First-principles data

HSE06 hybrid DFT run on cubic CaSiO3 perovskite, Pd replacing Si (PdSi), 25% Pd doping finished: computed widest gap near the Fermi level = 3.705 eV, computed gap between filled and empty levels = 2.765 eV
PBE0 run on Mo2S3Se [Pmc21], neutral S vacancy (site 2 of 3), 24-atom cell finished: computed widest gap near the Fermi level = 1.454 eV, computed gap between filled and empty levels = 1.454 eV [experiment: Mo2S3Se (alloy, P63/mmc): optical gap = 1.79 eV (1 layer, photoluminescence)]
PBEsol+SOC run on CdI2-type SiS2, vanadium replacing Si, 1 of 9 replaced (remark: doubtful) finished: computed widest gap near the Fermi level = 0.331 eV
HISS+SOC run on Ca6Sn2O [P-3m1], neutral Ca vacancy (VCa), simulation box of 27 atoms (remark: doubtful) finished: computed widest gap near the Fermi level = 0.234 eV
r2SCAN meta-GGA run on Y3ScIn4N8 [Cm] finished: computed widest gap near the Fermi level = 1.451 eV, computed gap between filled and empty levels = 1.451 eV
DFT-LDA run on Rb2SeCl6 [Fm-3m] finished: computed widest gap near the Fermi level = 2.286 eV, computed gap between filled and empty levels = 2.286 eV
HSE06 hybrid DFT run on CaGe3S4 [Pm] finished: computed widest gap near the Fermi level = 1.089 eV, computed gap between filled and empty levels = 1.089 eV
HSE06 hybrid DFT run on zinc-blende InAs [F-43m], Hg replacing In (HgIn), 1 of 16 replaced finished: computed widest gap near the Fermi level = 0.225 eV, computed gap between filled and empty levels = 0.000 eV [experiment: undoped InAs (F-43m): band gap = 0.36 eV (300 K)]
rev-vdW-DF2 run on InGaSe2 [R3m] finished: computed widest gap near the Fermi level = 0.273 eV, computed gap between filled and empty levels = 0.273 eV
HSE06 hybrid DFT run on RhPoBr, neutral Po vacancy (VPo) in a sheet, simulation box of 36 atoms finished: computed widest gap near the Fermi level = 1.397 eV, computed gap between filled and empty levels = 1.397 eV
DD-RSH-CAM run on LiH2AsOF6 [Imma] finished: computed widest gap near the Fermi level = 11.82 eV, computed gap between filled and empty levels = 11.82 eV
DFT (PBEsol) run on orthorhombic perovskite KNbO3, Mo replacing Nb (MoNb), 1 of 6 replaced finished: computed widest gap near the Fermi level = 1.356 eV, computed gap between filled and empty levels = 0.000 eV
mTASK run on scheelite-type ScVO4 [I41/a], Nb replacing vanadium (Nb_V), 1 of 8 replaced finished: computed widest gap near the Fermi level = 3.350 eV, computed gap between filled and empty levels = 3.350 eV [experiment: undoped ScVO4 (I41/amd): optical gap = 3.49 eV (77 K, lowest band of the luminescence excitation spectrum)]
HSE12s run on CaH4SeO6 [C2/c] finished: computed widest gap near the Fermi level = 6.863 eV, computed gap between filled and empty levels = 6.863 eV
HSE06 hybrid DFT run on ScBi3S6 [R-3], I replacing S (IS) (site 1 of 2), 4.17% I doping finished: computed widest gap near the Fermi level = 1.935 eV, computed gap between filled and empty levels = 0.000 eV
HSE06 hybrid DFT run on SnGeSi6 [P3m1], Al replacing Ge (AlGe), 1 of 4 replaced finished: computed widest gap near the Fermi level = 0.431 eV, computed gap between filled and empty levels = 0.000 eV
r2SCAN meta-GGA run on CaTiO3 [Imma] finished: computed widest gap near the Fermi level = 2.640 eV, computed gap between filled and empty levels = 2.640 eV [experiment: CaTiO3 (orthorhombic perovskite, Pnma): band gap = 3.62 eV (powder, 300 K, UV-vis diffuse reflectance)]
HSE06 hybrid DFT run on In2SiS3 [P-1] finished: computed widest gap near the Fermi level = 2.034 eV, computed gap between filled and empty levels = 2.034 eV
evGW@r2SCAN run on InYAl2N4 [P3m1], neutral Y antisite on the In site (YIn), +3% biaxial strain in the (0001) plane of the ordered structure, 32-atom supercell finished: computed widest gap near the Fermi level = 2.758 eV, computed gap between filled and empty levels = 2.758 eV
DFT (PBEsol) run on LiBaInCl6 [P312], neutral O interstitial (O_i), simulation box of 27 atoms finished: computed widest gap near the Fermi level = 2.878 eV, computed gap between filled and empty levels = 2.878 eV
HSE06 hybrid DFT run on Y2CS [R-3m], neutral Y vacancy (VY), simulation box of 28 atoms finished: computed widest gap near the Fermi level = 0.781 eV, computed gap between filled and empty levels = 0.000 eV
GW (G0W0 from r2SCAN) run on CaGe2O5 [P-1], Re replacing Ge (ReGe) (site 1 of 3), 1 of 8 replaced finished: computed widest gap near the Fermi level = 2.795 eV, computed gap between filled and empty levels = 2.795 eV
HSE06 hybrid DFT run on SnPt3S8, neutral Sn antisite on the Pt site (SnPt) (site 1 of 2) in a sheet, simulation box of 36 atoms finished: computed widest gap near the Fermi level = 2.477 eV, computed gap between filled and empty levels = 2.477 eV
DFT (PBEsol) run on La2SnO5 [Pbam], Bi replacing Sn (BiSn), 1 of 4 replaced finished: computed widest gap near the Fermi level = 1.705 eV, computed gap between filled and empty levels = 0.000 eV